First-principles data

We ran PBE0 on cubic IrRuTaMg (F-43m) and found that its theoretical widest band gap in the vicinity of the Fermi level is 1.090 eV and its theoretical highest occupied to lowest unoccupied eigenvalue gap is 1.090 eV. When the neutral V(O) defect (site 2 of 4) in triclinic Ge3PO4F3 (P1) (calculated in a cell of 33 atoms) is calculated with TPSSh, the theoretical widest band gap in the vicinity of the Fermi level is 4.371 eV and the theoretical highest occupied to lowest unoccupied eigenvalue gap is 4.371 eV. When the Zn(Li) defect in orthorhombic LiK2Sb (Cmcm) (on 1 of 8 sublattice sites) is calculated with mBEEF (remark: doubtful: the moment doesn't fit the electron count, so bands are partly filled on this k-mesh), the theoretical widest band gap in the vicinity of the Fermi level is 1.228 eV and the theoretical highest occupied to lowest unoccupied eigenvalue gap is 0.000 eV. We ran DFT-HSE06 on monoclinic Bi2SrO4 (C2/m) and found that its theoretical widest band gap in the vicinity of the Fermi level is 3.412 eV and its theoretical highest occupied to lowest unoccupied eigenvalue gap is 3.412 eV. We ran DFT-HSE06 on I substituting for Se in Ag3NO3Se (R3c) (1 in 4) and found that its theoretical widest band gap in the vicinity of the Fermi level is 1.556 eV and its theoretical highest occupied to lowest unoccupied eigenvalue gap is 0.000 eV. When orthorhombic SiS2 is calculated with HSE06+D3, the theoretical widest band gap in the vicinity of the Fermi level is 4.139 eV and the theoretical highest occupied to lowest unoccupied eigenvalue gap is 4.139 eV. We ran DFT-HSE06 on the neutral Li(i) defect in monoclinic Ga2HgS2Se2 (C2) (calculated in a cell of 35 atoms) and found that its theoretical widest band gap in the vicinity of the Fermi level is 2.121 eV and its theoretical highest occupied to lowest unoccupied eigenvalue gap is 0.000 eV. We ran DFT (LDA) on the neutral V(Mg) defect in orthorhombic Ag2MgGeS4 (Pmn21) (calculated in a cell of 32 atoms) and found that its theoretical widest band gap in the vicinity of the Fermi level is 1.067 eV and its theoretical highest occupied to lowest unoccupied eigenvalue gap is 0.000 eV. We ran DFT-PBEsol on the S(N) defect (next to 4 Sc and 1 Y) in orthorhombic Sc2YN3 (Cmcm) (on 1 of 18 sublattice sites) and found that its theoretical widest band gap in the vicinity of the Fermi level is 0.496 eV and its theoretical highest occupied to lowest unoccupied eigenvalue gap is 0.000 eV. When the Sb(Si) defect in cubic Ba3SiO5 (P-43m) (on 1 of 4 sublattice sites) is calculated with OFR2, the theoretical widest band gap in the vicinity of the Fermi level is 1.579 eV and the theoretical highest occupied to lowest unoccupied eigenvalue gap is 0.399 eV. In the lab, undoped GaInS3 (P61) shows a band gap of 2.73 eV (imaging spectroscopic ellipsometry). We ran DFT (LDA) on the Pb(In) defect in hexagonal GaInS3 (P61) (on 1 of 6 sublattice sites) and found that its theoretical widest band gap in the vicinity of the Fermi level is 1.214 eV and its theoretical highest occupied to lowest unoccupied eigenvalue gap is 0.000 eV. Experimentally, SnHgCu2S4 (I-42m) has a band gap of 0.9 eV (powder, diffuse reflectance). We ran TASK on stannite SnHgCu2S4 and found that its theoretical widest band gap in the vicinity of the Fermi level is 0.321 eV and its theoretical highest occupied to lowest unoccupied eigenvalue gap is 0.321 eV. Measurements on BiPbO2Cl (alloy, I4/mmm) find a band gap of 2.4 eV (absorption edge in diffuse reflectance at ambient pressure). We ran r2SCAN+rVV10 on the As(Bi) defect in monoclinic BiPbO2Cl (P21/m) (on 1 of 8 sublattice sites) and found that its theoretical widest band gap in the vicinity of the Fermi level is 2.335 eV and its theoretical highest occupied to lowest unoccupied eigenvalue gap is 2.335 eV. We ran DFT-HSE06 on a neutral Tl vacancy in Tl2ZnSiTe4 (I-42m) (32-atom cell) and found that its theoretical widest band gap in the vicinity of the Fermi level is 1.473 eV and its theoretical highest occupied to lowest unoccupied eigenvalue gap is 0.000 eV. As measured, ZrSSe (P-3m1) has a band gap of 1.46 eV (single crystal, n-type, approximate). When the N(Se) defect (site 5 of 5) in trigonal ZrSSe (P3m1) (on 1 of 15 sublattice sites) is calculated with HSE06+D3(BJ) (remark: doubtful), the theoretical widest band gap in the vicinity of the Fermi level is 0.937 eV. We ran MS-PBEl on the Sn(As) defect in tetragonal HgMgSi2As4 (I-4) (on 1 of 20 sublattice sites) and found that its theoretical widest band gap in the vicinity of the Fermi level is 0.568 eV and its theoretical highest occupied to lowest unoccupied eigenvalue gap is 0.000 eV. When Tl substituting for Ga in In2GaAl3As6 (P1) (1 in 4) is calculated with evGW0@r2SCAN, the theoretical widest band gap in the vicinity of the Fermi level is 1.422 eV and the theoretical highest occupied to lowest unoccupied eigenvalue gap is 1.422 eV. We ran AM05 on orthorhombic BeMg15C32 (Immm) and found that its theoretical widest band gap in the vicinity of the Fermi level is 2.489 eV and its theoretical highest occupied to lowest unoccupied eigenvalue gap is 2.489 eV. Experimentally, undoped Pb3O4 (red lead, P42/mbc) has a band gap of 2.25 eV. We ran DFT-PBEsol on the Br(Pb) defect (site 2 of 2) in orthorhombic Pb3O4 (Pbam) (on 1 of 12 sublattice sites) (remark: doubtful: the moment doesn't fit the electron count, so bands are partly filled on this k-mesh) and found that its theoretical widest band gap in the vicinity of the Fermi level is 0.493 eV and its theoretical highest occupied to lowest unoccupied eigenvalue gap is 0.000 eV. When La2BiO5 (P1) is calculated with DFT-PBEsol (remark: doubtful), the theoretical widest band gap in the vicinity of the Fermi level is 0.895 eV. When trigonal Ga2In6Te3Se5 (P3m1) is calculated with HSE06+D3(BJ), the theoretical widest band gap in the vicinity of the Fermi level is 0.454 eV and the theoretical highest occupied to lowest unoccupied eigenvalue gap is 0.454 eV. When a neutral Re-on-Se antisite in Re2SeTe3 (P-1) (36-atom cell) is calculated with DFT-HSE06, the theoretical widest band gap in the vicinity of the Fermi level is 0.808 eV, the theoretical highest occupied to lowest unoccupied eigenvalue gap is 0.808 eV, the total spin magnetic moment of the cell is 3 Bohr magnetons and the highest spin magnetic moment among all atomic sites is 2.408 Bohr magnetons. We ran DD-r2SCANH on the P(Se) defect (site 1 of 3) in monoclinic PdSe6Cl2 (P21/c) (on 1 of 24 sublattice sites) and found that its theoretical widest band gap in the vicinity of the Fermi level is 1.514 eV, its theoretical highest occupied to lowest unoccupied eigenvalue gap is 1.514 eV, its total spin magnetic moment of the cell is 1 Bohr magnetons and its highest spin magnetic moment among all atomic sites is 0.415 Bohr magnetons. When the neutral V(Rb) defect in rhombohedral Bi2AuRb2Cs3 (R-3m) (calculated in a cell of 32 atoms) is calculated with r2SCAN+D4, the theoretical widest band gap in the vicinity of the Fermi level is 0.814 eV and the theoretical highest occupied to lowest unoccupied eigenvalue gap is 0.000 eV. In experiments on GeSb4Te7 (amorphous), the optical gap is 0.5 eV (film, optical transmission). We ran TASK on hexagonal GeSb4Te7 and found that its theoretical widest band gap in the vicinity of the Fermi level is 0.300 eV and its theoretical highest occupied to lowest unoccupied eigenvalue gap is 0.300 eV. Measurements on undoped HfBaN2 (P4/nmm) find a band gap of 2.17 eV (polycrystal, optical absorption edge). We ran DFT-HSE06 on the Si(N) defect (6-fold site) in tetragonal HfBaN2 (P4/nmm) (on 1 of 16 sublattice sites) and found that its theoretical widest band gap in the vicinity of the Fermi level is 0.648 eV, its theoretical highest occupied to lowest unoccupied eigenvalue gap is 0.000 eV, its total spin magnetic moment of the cell is 1 Bohr magnetons and its highest spin magnetic moment among all atomic sites is 0.344 Bohr magnetons. When Zn substituting for Al (site 2 of 2) in BaAl4O7 (C2/c) (1 in 8) is calculated with PBE0-1/3, the theoretical widest band gap in the vicinity of the Fermi level is 4.335 eV, the theoretical highest occupied to lowest unoccupied eigenvalue gap is 0.000 eV, the total spin magnetic moment of the cell is 1 Bohr magnetons and the highest spin magnetic moment among all atomic sites is 0.252 Bohr magnetons. When an isolated sheet of GaHgTeI is calculated with DFT-HSE06, the theoretical widest band gap in the vicinity of the Fermi level is 2.376 eV and the theoretical highest occupied to lowest unoccupied eigenvalue gap is 2.376 eV. We ran DFT-HSE06 on tetragonal SnGe2N4 (I-42d) and found that its theoretical widest band gap in the vicinity of the Fermi level is 2.495 eV and its theoretical highest occupied to lowest unoccupied eigenvalue gap is 2.495 eV. As measured, MgO2 (Pa-3) has an optical gap of 4.41 eV (nanostructure, UV-Vis absorption). When the Pb(Mg) defect in cubic MgO2 (Pa-3) (on 1 of 16 sublattice sites) is calculated with DFT-HSE06, the theoretical widest band gap in the vicinity of the Fermi level is 4.463 eV and the theoretical highest occupied to lowest unoccupied eigenvalue gap is 4.463 eV. When cubic Cs4HF3 (Pm-3m) is calculated with DD-RSH-CAM, the theoretical widest band gap in the vicinity of the Fermi level is 5.896 eV and the theoretical highest occupied to lowest unoccupied eigenvalue gap is 5.896 eV. We ran DFT-HSE06 on the Rh(Mg) defect in tetragonal MgC2 (P42/mnm) (on 1 of 16 sublattice sites) and found that its theoretical widest band gap in the vicinity of the Fermi level is 2.899 eV, its theoretical highest occupied to lowest unoccupied eigenvalue gap is 2.899 eV, its total spin magnetic moment of the cell is 1 Bohr magnetons and its highest spin magnetic moment among all atomic sites is 0.732 Bohr magnetons.